Task: estimate the r²SCAN result for O₄PbZr (P2/c, #13).
Answer: formation energy -2.32 eV per atom

Task: estimate the r²SCAN+DMFT at 600 K with U = 6.6 eV and a fixed double counting, paramagnetic result for FeB (Cmcm) (u: 6.6, double counting: fixed, bands: r2scan, kelvin: 600).
Answer: paramagnet's gap by DMFT 0.0 eV, paramagnet's largest lasting local moment along one axis by DMFT 0.86 μB and largest instantaneous local moment along one axis by DMFT 1.87 μB
Experiment gives FeB (Pnma) a band gap of 0 eV (a metal, no gap).

Task: estimate the r²SCAN+rVV10 result for NaO₉P₃Sr (P1̄, #2).
Answer: volume 12.9 Å³ per atom

Q: What does r²SCAN+rVV10 give for CdS2O3·2H2O (P21/c)?
A: The density is 3.18 g/cm³, the energy above competing phases is 39 meV/atom and the cohesive energy is 3.72 eV/atom.

Q: What does r²SCAN give for strontium selenogallate (SrGa₂Se₄) (Cccm, #66)?
A: The net magnetic moment is 0.00 μB per atom.

Q: What does the RPA on the bulk modulus (on r²SCAN's orbitals) give for boron suboxide (B₆O) (R3̄m, #166)?
A: The bulk modulus by the RPA is 231 GPa.
Measurements on it find a bulk modulus of 221 GPa (ceramic, 298 K, with <1% B2O3, extrapolated to zero porosity).

Q: What does r²SCAN give for Cu₂OTi₄ (Fd3̄m, #227) (remark: the magnetic order is undecided)?
A: The largest atomic moment is 0.38 μB, the magnetisation is 0.28 T, the size of the spin polarisation at Fermi level is 23 % and the lead of parallel spins over the best other order is 3 meV per magnetic atom.

Task: estimate the r²SCAN result for Lu₂SrTe₄ (Pnma, #62).
Answer: shear modulus 23 GPa and Young's modulus 60.1 GPa

Task: estimate the AFQMC on cohesion (with the RPA's size correction) result for tetragonal TlInTe2 (I4/mcm).
Answer: cohesive energy by AFQMC 2.90 eV per atom and share of the cohesive energy that comes from correlation 53.6 %

Q: What does r²SCAN give for As₂FeTi₃ (P2₁/m, #11)?
A: The shear modulus is 82 GPa and the Young's modulus is 207 GPa.

Task: estimate the AFQMC on cohesion (with the RPA's size correction) result for ilmenite-type magnesium metagermanate.
Answer: cohesive energy by AFQMC 5.168 eV per atom and share of the cohesive energy that comes from correlation 38 %

Q: What does r²SCAN give for a (1 0 1) slab of lanthanum borate (LaBO₃) (Pnma, #62)?
A: The ionization potential is 5.70 eV.

Task: estimate the r²SCAN+rVV10 result for In3Te (R-3m).
Answer: formation energy -0.17 eV per atom

Q: What does r²SCAN+rVV10 give for a (112̄0)-oriented rhombohedral perovskite AlBiO₃ surface (remark: perhaps lowered by a distortion)?
A: The surface energy is 1.27 J/m².

Task: estimate the HSE06 result for chromium metaphosphate (CrP₃O₉) (Cc, #9).
Answer: volume 12.3 Å³ per atom
In experiments on it, the volume is 11.93 Å³/atom (diffraction).

Task: estimate the r²SCAN result for a (0 0 1)-oriented GeIr surface (Pnma, #62).
Answer: surface energy 1.61 J/m²

Task: estimate the PBEsol+DMFT at 600 K, paramagnetic result for MoNTa (P4/nmm, #129).
Answer: mass enhancement by DMFT 1.05, electronic heat capacity coefficient γ by DMFT, per formula unit 1.8 mJ/(mol K²), instantaneous local moment by DMFT 1.707 μB, lasting local moment by DMFT 0.02 μB and paramagnet's gap by DMFT 0.0 eV

Q: What does HSE06 give for AlBa₂H₇ (C2/c, #15)?
A: The theoretical least direct gap is 4.17 eV.

Q: What does r²SCAN give for Mg2Ni2H5 (P4/mmm)?
A: The density is 4.02 g/cm³, the energy above competing phases is 38 meV/atom, the cohesive energy is 2.92 eV/atom and the states at Fermi level is 0.13 per eV per atom.

Q: What does r²SCAN give for a (1 2 1)-oriented AlMnY surface (Imma, #74)?
A: The surface energy is 1.35 J/m².

Q: What does r²SCAN give for L10 CrPt?
A: The theoretical band gap is 0.00 eV.

Q: What does r²SCAN give for PbHg2O4 (C2/m)?
A: The shear modulus is 33 GPa and the Young's modulus is 88 GPa.

Task: estimate the r²SCAN result for Co₂Y₁₃ (C2/m, #12).
Answer: net magnetic moment 0.00 μB per atom

Q: What does r²SCAN give for MoPRh (Pnma, #62)?
A: The shear modulus is 111 GPa and the Young's modulus is 290 GPa.

Task: estimate the r²SCAN result for Al₅Hf₂Ni₃ (Cmc2₁, #36).
Answer: volume 14.8 Å³ per atom

Task: estimate the r²SCAN result for Ba6N3H2Br (P-3m1).
Answer: bulk modulus 37 GPa

Task: estimate the HSE06 result for GeIn₂MgN₄ (I4̄, #82).
Answer: theoretical band gap 1.98 eV

Task: estimate the r²SCAN+rVV10 result for the (10-17) surface of PbTi(BO3)2 (R-3).
Answer: surface energy 0.73 J/m²

Q: What does r²SCAN+rVV10 give for the (001) surface of Ba2Ca2As2O (I4/mmm)?
A: The ionization potential is 2.44 eV.

Task: estimate the r²SCAN result for a (1 1 0) slab of gold (Au).
Answer: work function 5.01 eV
Experiment gives it a work function of 5.2 eV (fcc, single crystal, (110) face).

Q: What does r²SCAN+U give for Ge₃Ni₂O₈ (C2/m, #12)?
A: The bulk modulus is 169 GPa.

Q: What does HSE06 give for lithium calcium germanate (Li₂CaGeO₄) (I4̄2m, #121)?
A: The net magnetic moment is 0.00 μB per atom.